ZrTaGa (Imma); PET-OMAD-S (machine-learned potential) (remark: without LO-TO splitting); highest phonon wavenumber at q = 0 (without LO–TO splitting) 278 cm^-1
Lu<sub>2</sub>S<sub>2</sub>BrI (Pmm2); r2SCAN+D3(BJ); volume 30 A^3/atom
CsRb<sub>3</sub>TeHI (Imm2); PBEsol; ⟨ε<sub>∞</sub>⟩ 3.574; n<sub>∞</sub> (orientational average) 1.891
AlGaO<sub>2</sub> (Cc); RPA@r2SCAN; alloy formation enthalpy from the Imm2 parent compounds GaO and AlO -44.65 meV per atom
KNa<sub>2</sub>POS<sub>3</sub> (Cm), +4.5% (001) biaxial strain, out-of-plane dimension fixed; r2SCAN (remark: without LO-TO splitting); highest phonon wavenumber at q = 0 (without LO–TO splitting) 1018 cm^-1
Cs<sub>2</sub>Na<sub>2</sub>Mg<sub>4</sub>SbAs<sub>3</sub> (I4mm); r2SCAN+rVV10 (remark: doubtful: it includes the strain energy of another functional's geometry); E<sub>form</sub> -0.8 eV/atom
Hf<sub>2</sub>SnS<sub>2</sub>Se<sub>4</sub> (P3m1), ε_[11-20] = +1%, uniaxial; HSE06+D3(BJ); calculated direct gap E<sub>g</sub>,dir 1.984 eV; energy difference ΔE with respect to the unstrained lattice 0.900 meV per atom; uniaxial normal stress (compression negative) 1.239 GPa
RhPt<sub>4</sub>Al<sub>5</sub> (P4/m); HSE06 (remark: doubtful: it includes the strain energy of another functional's geometry); E<sub>form</sub> -1.1 eV/atom
half-Heusler lithium zinc arsenide, ε_[110] = -2%, uniaxial; HSE06; calculated direct gap E<sub>g</sub>,dir 1.582 eV [measured: unstrained LiZnAs (F-43m): band gap = 1.51 eV (300 K, optical absorption edge)]
SrAg<sub>5</sub>In (I-4m2); SevenNet-l3i5 (machine-learned potential); volume 22 A^3/atom
ScPtPdIn (F-43m); r2SCAN (remark: without LO-TO splitting); highest phonon wavenumber at q = 0 (without LO–TO splitting) 216 cm^-1
PtBr<sub>3</sub>I (C2/m); LDA (remark: doubtful: it includes the strain energy of another functional's geometry); E<sub>form</sub> -0.6 eV/atom
Mg2CdIr9 (Imm2); MACE-MPA-0 (machine-learned potential); bulk modulus B<sub>0</sub> 238 GPa
MoSSe (Cm); CHGNet 0.3.0+D3(BJ) (machine-learned potential) (remark: without LO-TO splitting); highest phonon wavenumber at q = 0 (without LO–TO splitting) 379 cm^-1 [measured: MoSSe (Janus 2H-type monolayer, P3m1): highest zone-centre phonon = 444 cm⁻¹ (monolayer, 10 K, Raman)]
Zr<sub>6</sub>WPt (I4/mmm), under 4.5 GPa pressure; EAM (force field) (remark: doubtful: it relaxed to a cell whose proportions differ from the given one's by over 8%); volume 20 A^3/atom
Au2Cu2SnBi (I4mm); MS1; density of states within about 0.2 eV of the Fermi energy 0.301 states/eV per atom
Al2Ni3As (R-3m), on the lattice of Mg2Ni3As; PBEsol+DMFT; calculated energy band gap 0.0 eV
Mg<sub>2</sub>SbH (P4/nmm); PET-MAD-S 1.6 (machine-learned potential); E<sub>form</sub> -0.2 eV/atom
ScTaAg<sub>8</sub> (P4/m); r2SCAN+SOC; E<sub>form</sub> 0.1 eV/atom
AlFBrI (R3m), lattice fixed to that of ScFBrI; HSE06+D3 (remark: without LO-TO splitting); highest phonon wavenumber at q = 0 (without LO–TO splitting) 374 cm^-1
chalcopyrite-type zinc germanium diphosphide, biaxially strained by -0.5% in the (110) plane; PBEsol; lowest optical-branch frequency at the BZ center (negative for an imaginary mode) 92.28 cm^-1
NaCaLaF6 (P3); PET-OMat-S (machine-learned potential); volume 14 A^3/atom
MgZn<sub>3</sub>Ge<sub>4</sub>As<sub>8</sub> (P1), lattice fixed to that of MgZn<sub>3</sub>Si<sub>4</sub>As<sub>8</sub>; PBEsol; lowest optical-branch frequency at the BZ center (negative for an imaginary mode) 42.60 cm^-1
Cs2RbK3TeS2Se3 (P1); LAK (remark: doubtful: it includes the strain energy of another functional's geometry); alloy formation enthalpy from the R3 parent compounds Rb<sub>3</sub>K<sub>3</sub>TeS<sub>2</sub>Se<sub>3</sub> and Cs<sub>3</sub>K<sub>3</sub>TeS<sub>2</sub>Se<sub>3</sub> 2.378 meV per atom